First-principles data

formula	space group	case	theory	remark	result	measured
aluminum (Al)	#220	-	r²SCAN	-	density 2.614 g/cm³; mean distance to the nearest neighbour 2.761 Å; lattice constant a 5.903 Å; mean distance from the Al site to its 8 nearest neighbours 2.761 Å	Al (cubic, Fm-3m): density 2.7 g/cm³ (293 K)
ZrSi$_5$N$_8$	#82	biaxial ε$_∥$ = -0.75%, (001) plane	LDA	-	energy relative to the unstrained cell 0.977 meV/atom; mean in-plane stress, positive in tension -1.940 GPa	-
WMoS2Te2	P-6m2	+1.6% biaxial strain in the (0001) plane, other dimensions held	rVV10	without LO-TO splitting	highest zone-center phonon 396 cm-1	-
TiSi$_2$O$_6$	#21	[001]–[100] shear strain: +3%	PET-OMat-S (machine-learned potential)	-	energy relative to the unstrained cell 0.906 meV/atom; shear stress 0.636 GPa	-
Zn$_3$Cd$_2$MgO$_6$	#8	biaxial ε$_∥$ = +2.4%, (100) plane	MACE-MPA-0+D3(BJ) (machine-learned potential)	-	volume 13.6 Å³/atom	-
CrNaTeS$_4$	#10	-3% strain applied along the [010] axis	GGA-PBE	-	volume 23.5 Å³/atom	-
TiMo$_3$N$_4$	#166	in the unit cell of Zr$_3$TiN$_4$	GGA-PBEsol	-	density of states within about 0.2 eV of the Fermi level 0.751 states/eV per atom	-
Sc2YN3	Immm	-	LDA	-	bulk modulus 205 GPa	-
Mn3PdN	P-4m2	-	GGA-PBEsol	-	density of states within about 0.4 eV of the Fermi level 0.723 states/eV per atom; largest spin moment on one atom 3.156 μB	-
CuAgS$_2$	#14	biaxial ε$_∥$ = -0.75%, (001) plane	GGA-PBE	-	longest distance from S to its first shell of neighbours 2.525 Å; strain normal to the (001) plane 0.831 %	-
PtTiSi$_4$	#38	-	r²SCAN	-	density 6.912 g/cm³; mean distance to the nearest neighbour 2.559 Å; lattice constant a 4.269 Å; lattice constant b 3.429 Å; lattice constant c 11.66 Å; mean distance from the Pt site to its 10 nearest neighbours 2.667 Å	-
AlInNSb	#156	-	PBE+D3(BJ)	without LO-TO splitting	highest zone-center phonon 655 cm-1	-
Al$_2$Mo	#225	-	SevenNet-l3i5 (machine-learned potential)	-	elastic constant C11 75.03 GPa; elastic constant C12 75.66 GPa; elastic constant C44 -15.92 GPa	-
Al4Se3S	P3m1	-	LDA	-	bulk modulus 32 GPa	-
MoV$_2$O$_8$	-	sheet, uniaxial strain of +1% parallel to the shortest primitive vector	GGA-PBE	-	electron effective mass 0.92 m_e	-
tetragonal indium monotelluride	#140	-	MACE-MPA-0 (machine-learned potential)	-	volume 33.9 Å³/atom	InTe (Fm-3m): volume 29.22 Å³/atom (diffraction)
LaIBr	#186	-	PBE+D3(BJ)	-	energy relative to the P-6m2 order -1.363 meV/atom	-
VHfZrNbO₈	I4̄	under 6 GPa	AM05	-	largest spin moment on one atom 1.416 μB	-
Ti$_3$Zr$_2$Hf$_2$N$_7$	#160	-	GGA-PBEsol	-	density of states within about 0.4 eV of the Fermi level 0.339 states/eV per atom	-
InRe$_6$GeC$_2$	#123	-	PET-OMat-S (machine-learned potential)	-	lowest optical phonon at the zone centre (negative if imaginary) -118.1 cm⁻¹	-
A15 trivanadium silicide	-	biaxial ε$_∥$ = +1.5%, (001) plane	r²SCAN	doubtful: the average over energy may be far from the value at the Fermi level itself, and can even change the other way	density of states within about 0.2 eV of the Fermi level 1.263 states/eV per atom	-
Pb3HgS4	P3m1	-	GGA-PBEsol	-	volume 31.4 Å³/atom	-
Ni$_3$Fe$_2$Mn	#51	-0.75% strain applied along the [001] axis	GGA-PBE	-	magnetic moment 1.71 μB/atom	-
bcc zirconium	-	-	PET-MAD-S 1.6 (machine-learned potential)	-	elastic constant C11 55.32 GPa; elastic constant C12 81.16 GPa; elastic constant C44 32.16 GPa	-